First-principles data

When MoCr7Ba24O48 in Cm is calculated with r²SCAN, the atomic volume is 20 A^3/atom.
When MgBaSi in Pnma is calculated with r2SCAN+rVV10, the atomic volume is 27 A^3/atom. In the lab, MgBaSi (P4/nmm) shows a volume of 27.88 Å³/atom (diffraction).
We ran r²SCAN on PbAgLu in P-62m and found that its atomic volume is 24 A^3/atom.
When CsPrC2O6 in P-1 is calculated with r2SCAN+rVV10, the atomic volume is 15 A^3/atom. In experiments on it, the volume is 14.95 Å³/atom (diffraction).
When Bi4Pt4Ba3 in C2/m is calculated with r²SCAN, the atomic volume is 29 A^3/atom.
When BiScTe3 in R3m is calculated with r2SCANh, the atomic volume is 33 A^3/atom.
When InCd2Sc3 in P-3m1 is calculated with r2SCAN+rVV10, the atomic volume is 22 A^3/atom.
We ran r2SCANh on Bi3LuO6 in R-3 and found that its atomic volume is 17 A^3/atom.